[GGA-PBEsol] Cd3S2Se (P3m1): lowest optical phonon at the zone centre (negative if imaginary) = 34.99 cm⁻¹
[GGA-PBEsol] NbTeF2 (P4/mmm), +3.6% biaxial strain in the (001) plane, other dimensions held: lowest optical phonon at the zone centre (negative if imaginary) = 69.46 cm⁻¹
[GGA-PBEsol] t-hafnium(IV) oxide, -3% biaxial strain in the (001) plane: lowest optical phonon at the zone centre (negative if imaginary) = 117.6 cm⁻¹, mean electronic relative permittivity = 5.134; vs experiment: unstrained HfO2 (phase not stated): electronic permittivity 4 (from refractive index squared)
[MACE-MPA-0 (machine-learned potential)] Hg5S3Se2 (R3m): lowest optical phonon at the zone centre (negative if imaginary) = 17.76 cm⁻¹
[PET-MAD-S 1.6 (machine-learned potential)] WReS6 (P4/mmm): lowest optical phonon at the zone centre (negative if imaginary) = -126.5 cm⁻¹
[GGA-PBEsol] yttrium thallium sulfide (YTlS2) (P63/mmc): lowest optical phonon at the zone centre (negative if imaginary) = 35.90 cm⁻¹, mean electronic relative permittivity = 7.640, long-wavelength refractive index (mean over directions) = 2.764, birefringence (extraordinary less ordinary index) = 0.138
[GGA-PBEsol] InAlP2 (P3m1), -2% biaxial strain in the (11-20) plane: lowest optical phonon at the zone centre (negative if imaginary) = 66.39 cm⁻¹, mean electronic relative permittivity = 9.311, long-wavelength refractive index (mean over directions) = 3.051; vs experiment: InAlP2 (alloy, F-43m): refractive index 2.9251 (film, at 1735.21 nm, spectroscopic ellipsometry at 1.735 µm)
[GGA-PBE] L12 MgAg3 (Pm-3m): lowest optical phonon at the zone centre (negative if imaginary) = 96.01 cm⁻¹
[PET-OMAD-S (machine-learned potential)] SnSi7C8 (P3m1): lowest optical phonon at the zone centre (negative if imaginary) = 69.41 cm⁻¹
[GFN1-xTB (tight binding)] Ge5Si (P-62m): lowest optical phonon at the zone centre (negative if imaginary) = 52.65 cm⁻¹
[GGA-PBE] SnSiC2 (P-4m2), on the lattice of GeSiC2: lowest optical phonon at the zone centre (negative if imaginary) = 244.3 cm⁻¹
[GGA-PBEsol] SnSe2, sheet, +3% biaxial strain in its plane: lowest optical phonon at the zone centre (negative if imaginary) = 107.7 cm⁻¹
[PET-OMat-S (machine-learned potential)] Cu-Co-Al compound Cu2CoAl (P3m1): lowest optical phonon at the zone centre (negative if imaginary) = 96.17 cm⁻¹
[PET-OMAD-S (machine-learned potential)] Mg4TeSe3 (P-43m): lowest optical phonon at the zone centre (negative if imaginary) = 55.11 cm⁻¹
[PET-MAD-S 1.6 (machine-learned potential)] cubic strontium hafnium oxide (Pm-3m): lowest optical phonon at the zone centre (negative if imaginary) = -25.56 cm⁻¹
[SevenNet-0 (machine-learned potential)] ZnCdSSe (P3m1), -2.4% biaxial strain in the (0001) plane: lowest optical phonon at the zone centre (negative if imaginary) = 49.07 cm⁻¹
[rev-vdW-DF2] ScAlN2 (R-3m): lowest optical phonon at the zone centre (negative if imaginary) = 214.6 cm⁻¹
[GGA-PBEsol] AlIn2P2As (Imm2), -3% uniaxial strain along [010]: lowest optical phonon at the zone centre (negative if imaginary) = 65.58 cm⁻¹
[DFT-LDA] cadmium tin oxide (CdSnO2) (P4mm), on the lattice of PbSnO2: lowest optical phonon at the zone centre (negative if imaginary) = 116.6 cm⁻¹
[GGA-PBE] hexagonal delafossite CuScO2: lowest optical phonon at the zone centre (negative if imaginary) = 43.17 cm⁻¹
[DFT-LDA] barium calcium antimonide (BaCa2Sb2) (P-3m1): lowest optical phonon at the zone centre (negative if imaginary) = 72.95 cm⁻¹, mean electronic relative permittivity = 8.407
[PET-OMAD-S (machine-learned potential)] Nb-Ru-Ag-Al compound NbRuAgAl (F-43m): lowest optical phonon at the zone centre (negative if imaginary) = 98.72 cm⁻¹
[r2SCAN+rVV10] BaZn4Si3 (P4/mmm): lowest optical phonon at the zone centre (negative if imaginary) = 56.32 cm⁻¹
[CHGNet 0.3.0+D3(BJ) (machine-learned potential)] rhombohedral barium metatitanate, +0.8% biaxial strain in the (10-10) plane: lowest optical phonon at the zone centre (negative if imaginary) = 136.8 cm⁻¹
[PET-MAD-S 1.6+D3(BJ) (machine-learned potential)] NbP (I41md), -3% biaxial strain in the (100) plane: lowest optical phonon at the zone centre (negative if imaginary) = 187.1 cm⁻¹
[GGA-PBEsol] B2NP (P3m1): lowest optical phonon at the zone centre (negative if imaginary) = 266.4 cm⁻¹
[DFT-LDA] ZnHgSSe (R3m), +3% biaxial strain in the (0001) plane, other dimensions held: lowest optical phonon at the zone centre (negative if imaginary) = 38.10 cm⁻¹
[GGA-PBEsol] InAlAsP (Pmn21), on the lattice of InGaAsP: lowest optical phonon at the zone centre (negative if imaginary) = 61.02 cm⁻¹
[WC] PbSn (P63/mmc): lowest optical phonon at the zone centre (negative if imaginary) = 55.86 cm⁻¹
[PET-MAD-S 1.6 (machine-learned potential)] AuHgPbSb2 (Cm): lowest optical phonon at the zone centre (negative if imaginary) = 11.29 cm⁻¹
[PET-OMat-S (machine-learned potential)] Ga5N4As (R3m): lowest optical phonon at the zone centre (negative if imaginary) = 58.37 cm⁻¹
[GGA-PBEsol] SnSiO4 (I-4): lowest optical phonon at the zone centre (negative if imaginary) = 118.0 cm⁻¹